Computed values

Within DFT (PBEsol), GaAlN2 (P3m1) (-3% biaxial strain in the (0001) plane) is found to have an atomic volume of 10.4 Å³/atom. Within DFT (PBEsol), rhombohedral ordered Sn2.5Ge0.5C2 (#160) is found to have an atomic volume of 18.1 Å³/atom. Within PET-OMat-S (machine-learned potential), hexagonal CoSe (cobalt(II) selenide) (#194) is found to have an atomic volume of 14.7 Å³/atom. Measurements on it find a volume of 15.12 Å³/atom (diffraction). CsNbF6 (R-3) (-1% uniaxial strain along [0001]) was studied in optB88-vdW, where its atomic volume equals 17.2 Å³/atom. Experiment gives unstrained CsNbF6 (R-3) a volume of 18.22 Å³/atom (diffraction). orthorhombic Mo2Ta3C5 (#71) (-1% (100) biaxial strain) was studied in DFT (PBE), where its atomic volume equals 10.8 Å³/atom. Within PET-OMat-S (machine-learned potential), orthorhombic PtIrCoRuSi8 (#25) (+1.2% (001) biaxial strain) is found to have an atomic volume of 15.1 Å³/atom. RhPtO4 (Pmmm) (-1.2% biaxial strain in the (001) plane) was studied in DFT (PBE), where its atomic volume equals 10.8 Å³/atom. Within PET-OMat-S+D3(BJ) (machine-learned potential), Zr2GeSiO8 (I-4) (-2% biaxial strain in the (100) plane) is found to have an atomic volume of 10.0 Å³/atom. orthorhombic ordered Ge0.3Si0.7 (#44) (pressure: 2 GPa) was studied in PET-MAD-S 1.6 (machine-learned potential), where its atomic volume equals 20.4 Å³/atom. Within DFT (PBE), rhombohedral HgCaMg2Se4 (#160) is found to have an atomic volume of 23.3 Å³/atom. Within PET-OMAD-S (machine-learned potential), orthorhombic CdPbCs2Br6 (#25) (+2.4% [010] uniaxial strain) is found to have an atomic volume of 37.4 Å³/atom. Within PET-MAD-S 1.6+D3(BJ) (machine-learned potential), trigonal ordered Hf0.5Zr0.5S2 (#164) (-2.4% (0001) biaxial strain) is found to have an atomic volume of 21.7 Å³/atom. monoclinic InY5N6 (#12) was studied in DFT (PBEsol), where its atomic volume equals 14.1 Å³/atom. B2 HfRu (Pm-3m) was studied in DFT (PBEsol), where its atomic volume equals 16.4 Å³/atom. In experiments on it, the volume is 16.90 Å³/atom (diffraction). Within DFT (PBE), PrCo4P12 (Im-3) is found to have an atomic volume of 14.1 Å³/atom. Within MACE-MPA-0 (machine-learned potential), monoclinic Sn3Pb4Te7 (#12) (+2% [100] uniaxial strain) is found to have an atomic volume of 34.7 Å³/atom.